Computed values

Formula  Symmetry  System  measured  Functional  Result
TiNbN2  R-3m  -  -  MACE-MPA-0 (machine-learned potential)  volume 10 Å³/atom
trigonal CsAu3Se2  P-3m1  -2.25% biaxial strain parallel to (10-10)  -  RPBE  energy relative to the unstrained cell 0.780 meV/atom; mean in-plane stress, positive in tension -0.166 GPa
trigonal InAlNSb  P3m1  -  -  r2SCAN meta-GGA  lowest optical phonon at the zone centre (negative if imaginary) 65.55 cm⁻¹
rhombohedral WS2  -  -1% biaxial strain parallel to (10-10)  unstrained WS2 (R3m): volume = 17.74 Å³/atom (diffraction)  rev-vdW-DF2  volume 18 Å³/atom